DFT results

crystal & space group & system & method & remark & result & measured \\
\hline
TiSiC2 & P3m1 & -1.2% biaxial strain in the (0001) plane & HSE & - & computed E$_{g}$ (direct) 1.646 eV & - \\
Pb$_{2}$TiTaO$_{6}$ & P4/mmm & +1% axial strain in the [100] direction & GGA-PBE & - & average volume per atom 13.3 A^3/atom & - \\
Sn3GeSi3 & Cm & - & LDA & - & formation energy per atom 0.10 eV/atom & - \\
Mo$_{2}$SbS$_{2}$ & P2$_{1}$/m & -1% (001) biaxial strain & GGA-PBEsol & - & average volume per atom 18.2 A^3/atom & unstrained Mo2SbS2 (P21/m): volume = 18.68 Å³/atom (diffraction) \\
Cd$_{4}$MgZnSe$_{2}$Te$_{4}$ & P3m1 & - & GGA-PBEsol & - & average volume per atom 30.5 A^3/atom & - \\
BaFCl & P4/nmm & - & GLLB-SC & - & effective mass of electrons 0.55 m_0 & - \\
Mg$_{4}$CdZnO$_{6}$ & P2/m & - & GGA-PBEsol & - & effective mass of electrons 0.29 m_0 & - \\
ordered Ge$_{0.0625}$Si$_{0.9375}$ & Amm2 & -1.6% (010) biaxial strain & Tersoff (force field) & - & E(ε) − E(0) 6.346 meV atom⁻¹; mean in-plane normal stress in the tension-positive convention -3.255 GPa & - \\
Ga$_{5}$AlP$_{4}$As$_{2}$ & P3m1 & -0.8% axial strain in the [11$\bar{2}$0] direction & PET-OMat-S (machine-learned potential) & - & E(ε) − E(0) 0.438 meV atom⁻¹; uniaxial stress (tension positive) -0.819 GPa & - \\
Pt$_{7}$Li & Fm$\bar{3}$m & - & r²SCAN+SOC & - & average DOS within approximately ±0.2 eV of the Fermi level 1.096 states/eV per atom & - \\
HfO2 & Pca21 & - & SCAN & - & computed E$_{g}$ (direct) 5.105 eV & HfO2 (phase not stated): smallest direct gap = 5.9 eV \\
Ta$_{2}$V$_{2}$TiC$_{5}$ & I4/mmm & - & SevenNet-l3i5 (machine-learned potential) & - & formation energy per atom -0.59 eV/atom & - \\
ordered ZnS$_{0.5}$Se$_{0.25}$Te$_{0.25}$ & Pmm2 & -2% (010) biaxial strain & GGA-PBEsol & doubtful & average electronic part of the relative permittivity 7.336; n$_{∞}$ (orientational average) 2.708 & - \\
PAsO4 & Pnma & -3% biaxial strain in the (100) plane, other dimensions held & LDA & - & direction-averaged hole mass m$_{h}$ (harmonic mean) 1.889 m_0; E(ε) − E(0) 14.65 meV atom⁻¹; mean in-plane normal stress in the tension-positive convention -7.429 GPa & - \\
Janus MoSSe & - & lattice fixed to that of GeSSe & rev-vdW-DF2 & - & bulk modulus B$_{0}$ 25 GPa & - \\
FeCoB$_{2}$ & Amm2 & +1% axial strain in the [100] direction & LDA & - & average DOS within approximately ±0.2 eV of the Fermi level 0.685 states/eV per atom; Fermi velocity averaged over the Fermi surface 1.967 10⁵ m/s; DOS spin polarization near E$_{F}$ -33.93 %; maximum local spin moment 0.813 μ_B & - \\
Sc$_{2}$In$_{2}$AlBN$_{6}$ & Cm & - & GGA-PBE & - & computed E$_{g}$ (direct) 1.429 eV & - \\
LaLuGa$_{2}$O$_{6}$ & I$\bar{4}$2m & - & HSE03 & - & computed electronic band gap 5.11 eV & - \\
ZnSiN2 & R3m & -1.5% uniaxial strain along [11-20] & GGA-PBEsol & - & E(ε) − E(0) 1.998 meV atom⁻¹; uniaxial stress (tension positive) -4.012 GPa & - \\
SnSiO4 & Cmmm & -4.5% biaxial strain in the (100) plane & GGA-PBEsol & - & E(ε) − E(0) 77.05 meV atom⁻¹; mean in-plane normal stress in the tension-positive convention -29.76 GPa & - \\
ordered GeS$_{0.5}$Se$_{0.5}$ & Pmn2$_{1}$ & - & rev-vdW-DF2 & - & a-axis lattice constant 3.787 Å; b-axis lattice constant 10.81 Å; lattice parameter c 4.354 Å; crystal density 4.772 g/cm³; average nearest-neighbour interatomic distance 2.514 Å; shortest Se–X distance (X in the first shell) 2.584 Å & - \\
ZrO$_{2}$ & C2/m & - & MACE-MPA-0 (machine-learned potential) & - & formation energy per atom -3.48 eV/atom & ZrO2 (phase not stated): formation enthalpy = -1096.7 kJ/mol, or -3.7889 eV/atom \\
TaMoS2Te2 & P3m1 & - & PBE+D3(BJ) & - & average DOS within approximately ±0.2 eV of the Fermi level 0.612 states/eV per atom & - \\
Ge7Si & C2/m & -0.5% biaxial strain in the (001) plane & GGA-PBEsol & - & average volume per atom 22.4 A^3/atom & - \\
YSc$_{6}$InN$_{8}$ & Pmm2 & - & LDA & - & computed E$_{g}$ (direct) 0.224 eV & - \\
Ga3AlO6 & Cm & -3.6% uniaxial strain along [010], other dimensions held & HSE06@PBE & - & computed electronic band gap 4.49 eV & Al0.5Ga1.5O3 (alloy, monoclinic beta, C2/m): band gap = 5.15 eV (film, XPS energy loss onset) \\
CdZnSi & P$\bar{6}$m2 & 8 GPa & PBE+D3(BJ) & - & computed electronic band gap 0.00 eV & - \\
MoRe$_{6}$Co & P$\bar{6}$m2 & - & GGA-PBEsol & - & formation energy per atom 0.06 eV/atom & - \\
HfTaC$_{2}$ & P4/mmm & - & revPBE & - & average volume per atom 12.0 A^3/atom & - \\
TiCr$_{2}$NbO$_{8}$ & Cmmm & lattice fixed to that of TiRu$_{2}$NbO$_{8}$ & LDA & - & average DOS within approximately ±0.4 eV of the Fermi level 0.318 states/eV per atom; DOS spin polarization near E$_{F}$ 98.16 %; maximum local spin moment 2.384 μ_B & - \\
L10 FePd & - & - & MACE-MPA-0 (machine-learned potential) & - & average volume per atom 14.0 A^3/atom & - \\
ordered Na$_{1.5}$Li$_{0.5}$ZnS$_{2}$ & Imm2 & uniaxial strain ∥ [100]: +2.4%, transverse dimensions constant & GGA-PBE & doubtful & direction-averaged hole mass m$_{h}$ (harmonic mean) 0.698 m_0 & - \\